Computed values

| Compound | Symmetry | System | measured | Functional | Result |
|---|---|---|---|---|---|
| orthorhombic Pd5Al3 | Cmmm | - | Pd5Al3 (Pbam): density = 9.073 g/cm³ (X-ray) | r2SCAN meta-GGA | length of lattice vector a 7.212 Å; cell length b 8.052 Å; c lattice constant 3.950 Å; density ρ 8.876 g cm⁻³; mean NN distance 2.593 Å |
| BaSrZr2O6 | Amm2 | -2% biaxial strain in the (100) plane | - | DFT (PBEsol) | length of lattice vector a 8.393 Å; cell length b 5.760 Å; c lattice constant 5.776 Å; density ρ 5.987 g cm⁻³; mean NN distance 2.219 Å; shortest Ba–X distance (X in the first shell) 2.880 Å |
| Ca2Ag2PbSn3 | Cm | at 0.5 GPa | - | r2SCAN meta-GGA | length of lattice vector a 11.84 Å; cell length b 4.655 Å; c lattice constant 7.429 Å; density ρ 7.008 g cm⁻³; mean NN distance 2.956 Å; avg. NN distance at the Pb site (7 neighbors) 3.131 Å |
| tetragonal Ta6WMo | I4/mmm | -0.5% (110) biaxial strain | - | r2SCAN meta-GGA | length of lattice vector a 4.605 Å; c lattice constant 13.09 Å; density ρ 16.34 g cm⁻³; mean NN distance 2.805 Å; shortest Mo–X distance (X in the first shell) 2.789 Å; first-shell Mo bond distance (max.) 2.789 Å |
| hexagonal TiAgGa | P6_3/mmc | +1% (0001) biaxial strain | - | r2SCAN meta-GGA | length of lattice vector a 4.468 Å; c lattice constant 5.732 Å; density ρ 7.554 g cm⁻³; mean NN distance 2.675 Å; shortest Ag–X distance (X in the first shell) 2.580 Å; first-shell Ag bond distance (max.) 2.951 Å |
| C2H4S2 | Pna21 | at 3 GPa | - | HSE06+D3 | length of lattice vector a 11.54 Å; cell length b 3.684 Å; c lattice constant 8.649 Å; density ρ 1.665 g cm⁻³; mean NN distance 1.272 Å; shortest S–X distance (X in the first shell) 1.354 Å |
| tetragonal V6AlGa | P-4m2 | -1.5% (001) biaxial strain | - | DFT (PBEsol) | length of lattice vector a 4.699 Å; c lattice constant 9.640 Å; density ρ 6.278 g cm⁻³; mean NN distance 2.390 Å; shortest V–X distance (X in the first shell) 2.244 Å; first-shell V bond distance (max.) 2.993 Å |
| tetragonal BaAg2CuF8 | I-4 | - | - | r2SCAN meta-GGA | length of lattice vector a 5.962 Å; c lattice constant 9.356 Å; density ρ 5.678 g cm⁻³; mean NN distance 2.036 Å |
| triclinic C16H10HgN4O2 | P-1 | - | a = 4.555, b = 7.537, c = 10.635 Å (single crystal, 85 K, single-crystal X-ray diffraction, on the paper's own axes) | HSE06+D3 | length of lattice vector a 4.638 Å; cell length b 7.415 Å; c lattice constant 10.73 Å; density ρ 2.344 g cm⁻³; mean NN distance 1.196 Å |
| rhombohedral Pd8Ga6SnGe | R3 | +1% (0001) biaxial strain | - | r2SCAN meta-GGA | length of lattice vector a 7.082 Å; c lattice constant 17.14 Å; density ρ 9.780 g cm⁻³; mean NN distance 2.567 Å; shortest Pd–X distance (X in the first shell) 2.540 Å; strain perpendicular to the (0001) plane -0.908 % |
| tetragonal YV2Ru3 | P4/mmm | under 3 GPa pressure | - | r2SCAN meta-GGA | length of lattice vector a 3.005 Å; c lattice constant 10.13 Å; density ρ 8.964 g cm⁻³; mean NN distance 2.606 Å; shortest Ru–X distance (X in the first shell) 2.499 Å; first-shell Ru bond distance (max.) 3.005 Å |
| trigonal Hg3Zn3Se4Te2 | P3m1 | - | - | r2SCAN meta-GGA | length of lattice vector a 4.281 Å; c lattice constant 21.15 Å; density ρ 6.772 g cm⁻³; mean NN distance 2.568 Å; shortest Te–X distance (X in the first shell) 2.631 Å; first-shell Te bond distance (max.) 2.783 Å |
| trigonal YLuN2 | P-3m1 | under 4 GPa pressure | - | r2SCAN meta-GGA | length of lattice vector a 3.387 Å; c lattice constant 16.59 Å; density ρ 8.823 g cm⁻³; mean NN distance 2.392 Å; shortest Lu–X distance (X in the first shell) 2.376 Å; first-shell Lu bond distance (max.) 2.377 Å |
| rhombohedral SbGaSe2Te | R3m | under 2 GPa pressure | - | r²SCAN+D3(BJ) | length of lattice vector a 3.905 Å; c lattice constant 56.01 Å; density ρ 6.424 g cm⁻³; mean NN distance 2.746 Å; shortest Te–X distance (X in the first shell) 2.655 Å; first-shell Te bond distance (max.) 2.905 Å |
| orthorhombic YInIr2O7 | Imma | - | - | r2SCAN meta-GGA | length of lattice vector a 7.009 Å; cell length b 7.248 Å; c lattice constant 10.07 Å; density ρ 9.092 g cm⁻³; mean NN distance 2.027 Å |
| rhombohedral Bi2RuAlO6 | R-3 | +1.5% (0001) biaxial strain | - | r2SCAN meta-GGA | length of lattice vector a 5.696 Å; c lattice constant 12.72 Å; density ρ 8.949 g cm⁻³; mean NN distance 2.034 Å; shortest Bi–X distance (X in the first shell) 2.380 Å; first-shell Bi bond distance (max.) 2.430 Å |
| orthorhombic Bi2GeO5 | Cmc2_1 | +1.5% (001) biaxial strain | Bi2GeO5 (Cmc21): a = 15.667, b = 5.493, c = 5.376 Å (diffraction, on the paper's own axes) | r2SCAN meta-GGA | length of lattice vector a 15.97 Å; cell length b 5.604 Å; c lattice constant 5.365 Å; density ρ 7.894 g cm⁻³; mean NN distance 1.964 Å; shortest Ge–X distance (X in the first shell) 1.742 Å |
| rhombohedral Hf2In2C | R-3m | +1.5% (0001) biaxial strain | - | r2SCAN meta-GGA | length of lattice vector a 3.380 Å; c lattice constant 30.20 Å; density ρ 9.981 g cm⁻³; mean NN distance 2.491 Å; shortest In–X distance (X in the first shell) 2.797 Å; first-shell In bond distance (max.) 3.380 Å |
| monoclinic Ti6C3N2 | C2/m | - | - | r2SCAN meta-GGA | length of lattice vector a 5.283 Å; cell length b 9.117 Å; c lattice constant 5.244 Å; density ρ 4.903 g cm⁻³; mean NN distance 2.062 Å; angle β between the conventional lattice vectors a and c 109.6 ° |
| triclinic SrAg2GeS2Se2 | P1 | -2% (010) biaxial strain | - | r2SCAN meta-GGA | length of lattice vector a 6.798 Å; cell length b 7.348 Å; c lattice constant 7.690 Å; density ρ 5.171 g cm⁻³; mean NN distance 2.430 Å; shortest S–X distance (X in the first shell) 2.217 Å |
| monoclinic CoRh2Se4 | C2/m | - | - | DFT (PBEsol) | length of lattice vector a 11.86 Å; cell length b 3.652 Å; c lattice constant 6.305 Å; density ρ 8.141 g cm⁻³; mean NN distance 2.427 Å; angle β between the conventional lattice vectors a and c 119.8 ° |
| Ba2SrO3 | Immm | Immm order | - | HSE06 hybrid DFT | length of lattice vector a 3.812 Å; cell length b 5.411 Å; c lattice constant 11.53 Å; density ρ 5.728 g cm⁻³; mean NN distance 2.654 Å |
| Si2GeO6 | C2 | - | - | DFT (PBEsol) | length of lattice vector a 8.666 Å; cell length b 4.931 Å; c lattice constant 5.511 Å; density ρ 3.170 g cm⁻³; mean NN distance 1.639 Å; angle β between the conventional lattice vectors a and c 90.65 ° |
| tetragonal MgNi8 | I4/mmm | ferromagnetic (001) sheets with alternating magnetization | - | DFT (PBEsol) | length of lattice vector a 7.461 Å; c lattice constant 3.512 Å; density ρ 8.389 g cm⁻³; mean NN distance 2.420 Å |
| cubic Pr3Sn | Pm-3m | - | - | DFT (PBEsol) | length of lattice vector a 4.693 Å; density ρ 8.701 g cm⁻³; mean NN distance 3.318 Å |
| orthorhombic TiGa2 | Cmmm | under uniaxial strain of -2.4% in the [010] direction | - | r2SCAN meta-GGA | length of lattice vector a 3.874 Å; cell length b 11.85 Å; c lattice constant 3.986 Å; density ρ 6.800 g cm⁻³; mean NN distance 2.643 Å; shortest Ti–X distance (X in the first shell) 2.653 Å |
| antiferroelectric lead zirconate | - | +2% (001) biaxial strain | PbZrO3 (Pbam): a = 5.884, b = 11.787, c = 8.231 Å (100 K, diffraction, on the paper's own axes); unstrained PbZrO3 (Pbam): density = 8.3 g/cm³ | HSE06 hybrid DFT | length of lattice vector a 6.036 Å; cell length b 12.03 Å; c lattice constant 8.109 Å; density ρ 7.816 g cm⁻³; mean NN distance 2.135 Å; shortest Zr–X distance (X in the first shell) 2.029 Å |
| trigonal PdPtNiTe6 | P312 | - | - | DFT (PBEsol) | length of lattice vector a 6.885 Å; c lattice constant 5.125 Å; density ρ 8.884 g cm⁻³; mean NN distance 2.609 Å |
| monoclinic Ta2Ru | C2/m | under uniaxial strain of +2.4% in the [100] direction | - | r2SCAN meta-GGA | length of lattice vector a 10.49 Å; cell length b 3.144 Å; c lattice constant 6.500 Å; density ρ 15.36 g cm⁻³; mean NN distance 2.680 Å; shortest Ru–X distance (X in the first shell) 2.670 Å |
| rhombohedral Sc4RhCo2Hg | R-3m | -1.2% (0001) biaxial strain | - | DFT (PBEsol) | length of lattice vector a 4.477 Å; c lattice constant 22.75 Å; density ρ 7.584 g cm⁻³; mean NN distance 2.701 Å; shortest Hg–X distance (X in the first shell) 2.816 Å; first-shell Hg bond distance (max.) 3.247 Å |
| Ba2BiTaO6 | Amm2 | - | - | r2SCAN meta-GGA | length of lattice vector a 8.327 Å; cell length b 6.335 Å; c lattice constant 6.409 Å; density ρ 7.471 g cm⁻³; mean NN distance 2.147 Å |
| monoclinic Sn3Si2GeN8 | Cm | under 10 GPa pressure | - | HSE06 hybrid DFT | length of lattice vector a 10.20 Å; cell length b 5.956 Å; c lattice constant 5.887 Å; density ρ 6.778 g cm⁻³; mean NN distance 1.884 Å |